Computed values

According to r2SCAN, a Pd substitutional on Zn (PdZn) (6-fold site) in SrZn5 [#191] (1 in 30) has a lattice constant a of 5.488 Å, a lattice constant c of 4.196 Å, a mean distance from the doped site to its 6 nearest neighbours of 2.628 Å and a change in volume per atom of 0.258 %.

At the HSE06+D3 level, SSb6Te8 [#8] shows a computed band gap of 0.63 eV.

At the r2SCAN level, a neutral Mg vacancy (VMg) (site 3 of 3) in Mg3Pd4Y [#123] (32-atom cell) shows a mean outward shift of the defect site's first shell of neighbours of -0.044 Å and a largest shift of a host atom of 0.053 Å.

According to PBEsol+DMFT, CrPS3Te [C2/m] has a largest lasting moment of a d shell in the paramagnet of 3.181 μB and a largest instantaneous moment of a d shell of 3.394 μB.

At the evGW0@r²SCAN level, fergusonite LaNbO4 [C2/c] (remark: doubtful: this method may have relaxed the cell to another structure than the given one) shows a computed widest gap near the Fermi level of 6.281 eV and a computed gap between filled and empty levels of 6.281 eV. When it is measured, the band gap is 4.35 eV (monoclinic fergusonite, powder, UV-vis diffuse reflectance).

At the HSE06 level, an Au substitutional on Sn (AuSn) in Sb2SnTe4 [#166] (1 in 4) shows a computed widest gap near the Fermi level of 0.495 eV and a computed gap between filled and empty levels of 0.000 eV.

According to HSE06, a neutral Ti interstitial in CaPbTi2O6 [Amm2] (40-atom cell) has a computed widest gap near the Fermi level of 2.005 eV, a computed gap between filled and empty levels of 0.092 eV and a largest spin moment on one atom of 0.863 μB.

According to PET-OMAD-S (machine-learned potential), Ru3Ga [P63/mmc] (remark: doubtful: the cell is unstable against strain in DFT) has a bulk modulus of 274 GPa.